Calculated properties

According to HSEsol, Pd2Ni in I4/mmm has a theoretical energy gap of 0.00 eV.
At the r2SCAN meta-GGA level, Fe₅Ir₄ in I4/mmm (remark: not the ground state) shows a theoretical energy gap of 0.00 eV.
According to r2SCAN meta-GGA, Co₃RhAs₄S₄ in R3 has a theoretical energy gap of 0.99 eV.
According to HSE12, a (010)-oriented V₂TiO₅ surface in Cmcm (9.6 Å film) has a theoretical energy gap of 2.82 eV.
In experiments on bulk TiSe2 (1T, normal state (1x1x1), P-3m1), the band gap is 0.08 eV (300 K, ARPES). According to HISS, a (001)-oriented TiSe₂ surface in Fd3̄m (5.0 Å film) has a theoretical energy gap of 1.52 eV.
Measurements on bulk SrTe (Fm-3m) find a smallest direct gap of 3.6 eV (optical spectroscopy). At the PBEsol+D3(BJ) level, a (101̄0)-oriented SrTe surface in P6₃/mmc (4.0 Å film) shows a theoretical energy gap of 1.90 eV.
According to HISS, a (110)-oriented Nb₂W₂Mo surface in Fmm2 (7.8 Å film) has a theoretical energy gap of 0.00 eV.
At the HSE12s level, NiAlNO in P4/nmm (remark: doubtful) shows a theoretical energy gap of 0.21 eV.
At the HSEsol level, the (100) surface of LiMgBN2 in I-4m2 (15.1 Å film) shows a theoretical energy gap of 3.64 eV.
According to HSE06 hybrid DFT, a (101)-oriented YHf₄Ru₅ surface in P4/mmm (12.7 Å film) has a theoretical energy gap of 0.00 eV.
At the HSE06 hybrid DFT level, a (110)-oriented PtZnIn surface in F4̄3m (8.7 Å film) shows a theoretical energy gap of 0.00 eV.
At the BEEF-vdW level, CoNi₃Cu₂ in P3m1 shows a theoretical energy gap of 0.00 eV.
At the HSE06 hybrid DFT level, a (110)-oriented Y₂CuTe surface in Cmcm (7.9 Å film) shows a theoretical energy gap of 0.00 eV.
Experiment gives InP0.6As0.4 (alloy, F-43m) a band gap of 0.93 eV (film, 4 K, photoluminescence). According to r²SCAN-L, ordered InP₀.₆As₀.₄ in R3̄m has a theoretical energy gap of 0.00 eV.
At the HSE06 hybrid DFT level, the (10-10) surface of BaMgAu in P-62m (21.0 Å film) shows a theoretical energy gap of 0.00 eV.
At the DFT-LDA level, a (101)-oriented Sn₄SbAs₂ surface in I4̄2m (5.2 Å film) shows a theoretical energy gap of 0.00 eV.
At the HSE06 hybrid DFT level, a (101̄0)-oriented Mg₃RhCu₂ surface in P3̄m1 (7.6 Å film) shows a theoretical energy gap of 0.00 eV.
According to BEEF-vdW, a slab model of the (110) surface of Ca₂Pd₂In₃ (about 8 Å thick (on the ordered crystal's own axes)) has a theoretical energy gap of 0.00 eV.
At the mBEEF level, the (100) surface of Mg4CuZn in I422 (13.1 Å film) shows a theoretical energy gap of 0.00 eV.
As measured, bulk CaTaNO2 (orthorhombic perovskite, Pnma) has a band gap of 2.47 eV (powder, UV-vis diffuse reflectance). At the HSE06 hybrid DFT level, the (100) surface of CaTaNO2 in I4/mcm (5.4 Å film) shows a theoretical energy gap of 3.68 eV.
When ZnO0.5S0.5 (alloy) is measured, the band gap is 2.6 eV (films by pulsed laser deposition and ALD). At the HSE06 hybrid DFT level, Zn₂OS in I4̄2d shows a theoretical energy gap of 2.48 eV.
According to HSE06 hybrid DFT, a (101)-oriented LaCr₂P₂ surface in I4/mmm (7.1 Å film) has a theoretical energy gap of 0.00 eV.
At the MS1 level, the (110) surface of BaSrPdAg in F-43m (8.1 Å film) shows a theoretical energy gap of 0.00 eV.
According to r2SCAN meta-GGA, Rb₄I₃BrF₄ in Amm2 has a theoretical energy gap of 1.88 eV.